DFT results

revPBE run on ordered Hf0.25Zr0.75O2 in P-4m2 finished: theoretical smallest direct gap = 4.146 eV
PBE+U run on Zn4Eu2TmGe4 in Immm finished: lattice constant a = 4.549 Å, lattice constant b = 6.813 Å, lattice constant c = 14.56 Å
DFT (PBE) run on NaLaAg2Zn2 in Cm, -1.6% uniaxial strain along [010] finished: volume = 22.4 Å³ per atom
WC run on Ni2CoMn in Pmmm finished: density of states within about 0.4 eV of the Fermi level = 1.284 states/eV per atom, largest spin moment on one atom = 2.715 μB
PBEsol+D3 run on WZ GaAs, +2% biaxial strain parallel to (10-10), zero out-of-plane strain finished: energy relative to the unstrained cell = 9.662 meV/atom, mean in-plane stress, positive in tension = 3.232 GPa
DFT (PBEsol) run on NiCoFe2 in P4mm finished: lattice constant a = 2.883 Å, lattice constant c = 15.82 Å, density = 8.685 g/cm³, mean distance to the nearest neighbour = 2.424 Å, shortest distance from Fe to its first shell of neighbours = 2.411 Å, longest distance from Fe to its first shell of neighbours = 2.883 Å
DFT (PBE) run on Cr2As in P4/nmm, -2% equibiaxial strain in (001) finished: net moment = 0.00 μB per atom
DFT (PBE) run on Rh3Ti in Pm-3m finished: lowest optical phonon at the zone centre (negative if imaginary) = 161.7 cm⁻¹
DFT (PBE) run on B2 LaMg in Pm-3m, -3% biaxial strain parallel to (001), zero out-of-plane strain finished: lowest optical phonon at the zone centre (negative if imaginary) = 209.7 cm⁻¹
PET-MAD-S 1.6 (machine-learned potential) run on Li2SbPO6 in R-3 finished: volume = 8.7 Å³ per atom
DFT (r2SCAN) run on chalcopyrite MgSiAs2 in I-42d finished: density = 3.592 g/cm³, mean distance to the nearest neighbour = 2.424 Å, lattice constant a = 5.912 Å, lattice constant c = 10.70 Å, mean distance from the Si site to its 4 nearest neighbours = 2.360 Å [observed: a = 5.908, c = 10.6 Å]
DFT (PBE) run on GaIn2N2As in P3m1, [0001] axis strained uniaxially by +1% finished: mean transverse strain = -0.258 %
DFT (r2SCAN) run on Pt2Sr3O7 in C2/m (remark: doubtful: it includes the strain energy of another functional's geometry) finished: energy of formation = -1.88 eV per atom
revTPSS run on In4As3P in P-43m finished: volume = 27.9 Å³ per atom
DFT (PBEsol) run on Al5InAs6 in Pmm2 finished: lowest optical phonon at the zone centre (negative if imaginary) = 50.26 cm⁻¹
HSE06+SOC run on zinc-blende ZnS in F-43m finished: theoretical band gap = 3.21 eV [observed: band gap 3.54 eV (β, 300 K)]
PBE+D3(BJ) run on Sb2STe2 in C2/m, +2.25% [010]/[100] shear strain finished: energy relative to the unstrained cell = 1.014 meV/atom, shear stress = 0.488 GPa
DFT (PBE) run on V4HfN5 in I4/mmm, at 3 GPa finished: density of states within about 0.2 eV of the Fermi level = 0.713 states/eV per atom
PBEsol+D3 run on ordered Mg2Ge0.5Si0.5O4 in P3m1, [0001] axis strained uniaxially by +1.6% finished: theoretical smallest direct gap = 3.782 eV
SevenNet-0 (machine-learned potential) run on Sc2ZnO4 in Fd-3m finished: longitudinal speed of sound in a polycrystal = 7.313 km/s, transverse speed of sound in a polycrystal = 3.823 km/s, elastic Debye temperature = 552.0 K
r2SCAN+D3(BJ) run on Ga3AlN4 in P-43m, -0.5% uniaxial strain along [111] finished: theoretical smallest direct gap = 2.731 eV [observed: Ga3AlN4 (alloy, P63mc): band gap 3.95 eV (film, 106 nm, 300 K, spectroscopic ellipsometry)]
DFT (PBEsol) run on PdCo2Si6 in Immm finished: volume = 13.5 Å³ per atom
DFT (PBEsol) run on PtRhO4 in Cmmm, [010] axis strained uniaxially by +0.75% finished: longest distance from Rh to its first shell of neighbours = 1.972 Å, mean transverse strain = -0.123 %
PBE+D3(BJ) run on ordered Sn0.5Ge0.5Se2 in P2/m, -3% equibiaxial strain in (100) finished: longest distance from Ge to its first shell of neighbours = 2.577 Å, strain normal to the (100) plane = 3.384 %
SevenNet-l3i5 (machine-learned potential) run on LuLaF6 in P2/m, [010] axis strained uniaxially by +1.6% finished: volume = 16.0 Å³ per atom
DFT (r2SCAN) run on Zn5HgSe6 in Pm, +1% equibiaxial strain in (001) finished: theoretical band gap = 1.12 eV
DFT (LDA) run on CoCuC2 in Amm2 finished: net moment = 0.18 μB per atom
DFT (PBEsol) run on Ga6SbBi5 in Cm, [010] axis strained uniaxially by -1.5% finished: longest distance from Bi to its first shell of neighbours = 2.745 Å, mean transverse strain = 0.413 %
DFT (LDA) run on ordered Sc0.4In0.2Al0.4N in Immm finished: mean electron mass = 0.61 electron masses
DFT (r2SCAN) run on Cr3SbO7 in R3m finished: largest spin moment on one atom = 2.920 μB
DFT (PBE) run on GeGaSbTe4 in I-4m2 finished: volume = 30.7 Å³ per atom
DFT (r2SCAN) run on MnB2 in P6/mmm (remark: not the ground state; doubtful; without LO-TO splitting) finished: top optical phonon = 643 cm⁻¹